Formula; Symmetry; Case; Theory; Remark; Result; experimental value
Sc2BiAl3O9; Cmmm; -; MACE-MPA-0 (machine-learned potential); -; ΔEf -2.72 eV/atom; -
tetragonal gadolinium antimonide (GdSb); #139; -; PBE; -; "density of states within about 0.4 eV of the Fermi energy 0.330 states/eV per atom; maximum local spin moment 6.955 μB"; -
rhombohedral TiMoCN; #160; -; r2SCAN+rVV10; doubtful: it includes the strain energy of another functional's geometry; ΔEf -0.92 eV/atom; -
zinc aluminate spinel; -; under biaxial strain of +3% in the (001) plane; revPBE; -; me* 0.33 m₀; -
Pb2HfNbO6; P4/mmm; +0.75% biaxial strain in the (100) plane; PBE; doubtful; density of states within about 0.2 eV of the Fermi energy 0.359 states/eV per atom; -
tetragonal SrTi₂HfO₆; #123; -; PBEsol; -; ΔEf -2.83 eV/atom; -
HfZrTiN3; P3m1; -; PET-OMat-S (machine-learned potential); -; mean atomic volume 11.2 Å³/atom; -
Rb; Fm-3m; -; PBEsol; -; bulk elastic modulus 3 GPa; Rb (phase not stated): bulk modulus = 2.7 GPa (single crystal, 170 K, derived from single-crystal elastic constants)
monoclinic Hf₄ZrO₁₀; #12; -; SevenNet-l3i5 (machine-learned potential); -; ΔEf -3.43 eV/atom; -
monoclinic BaSrHfZrO₆; #10; at 8 gigapascals; SCAN; -; mean atomic volume 13.6 Å³/atom; -
trigonal Ag₂PbAsI; #156; under biaxial strain of -1.5% in the (0001) plane; PBEsol; -; "strain-induced change in total energy 2.531 meV atom⁻¹; mean in-plane stress σ∥ (positive = tensile) -1.004 GPa"; -
tetragonal Tl₂NiPbTe₄; #121; -; PET-OMat-S (machine-learned potential); without LO-TO splitting; highest phonon wavenumber at q = 0 (without LO–TO splitting) 213 cm⁻¹; -
hexagonal TaHf₅; #189; -; PBEsol; -; calculated bandgap energy 0.00 eV; -
tetragonal Cd₂SSe; #115; [100] axis strained uniaxially by +2%; PBE; without LO-TO splitting; highest phonon wavenumber at q = 0 (without LO–TO splitting) 233 cm⁻¹; -
tetragonal Zn₃S₂Te; #119; -; PBE; without LO-TO splitting; highest phonon wavenumber at q = 0 (without LO–TO splitting) 290 cm⁻¹; -
spinel CdY2Se4; Fd-3m; +2.25% shear strain between [110] and [001]; LDA; -; calculated lowest direct band-gap energy E_dir 0.336 eV; -
hexagonal TaNbCo₆; #187; [1-100] axis strained uniaxially by +3.6%; PBEsol; -; "density of states within about 0.2 eV of the Fermi energy 1.008 states/eV per atom; strain-induced change in total energy 14.85 meV atom⁻¹; σ_uniaxial (tensile > 0) 11.05 GPa"; -
γ-nickel; -; treated as non-magnetic; PBEsol; -; ΔE relative to the ferromagnetic (FM) start 49.40 meV per Ni atom; -
tetragonal Sr₂PbTiO₆; #123; -; AM05; -; elastic-constant Debye temperature TD 494.1 K; -
rhombohedral zinc silicon nitride (ZnSiN₂); #160; at 10 gigapascals; LDA; -; directionally averaged hole effective mass (harmonic mean) 0.701 m₀; -
tetragonal MnFe₂Ni₉; #123; under biaxial strain of -0.5% in the (001) plane; PBEsol; -; "a-axis lattice constant 3.478 angstrom; c-axis lattice parameter 10.55 angstrom; crystal density 9.042 g/cm³; average nearest-neighbor distance 2.455 angstrom; shortest Mn–X distance (X in the first shell) 2.459 angstrom; longest center-to-vertex distance in the Mn coordination polyhedron 2.496 angstrom"; -
monoclinic GaAlN₂; #8; -; r2SCAN; -; ΔEf -1.18 eV/atom; -
Zn₂PBr; -; two-dimensional crystal; PBEsol+D3(BJ); doubtful; electron affinity (EA) 3.14 eV; -
rock-salt PbSe; Fm-3m; +2% biaxial strain in the (001) plane; PBE+rVV10L; -; mean atomic volume 30.5 Å³/atom; unstrained PbSe (Fm-3m): volume = 28.67 Å³/atom (298 K, diffraction)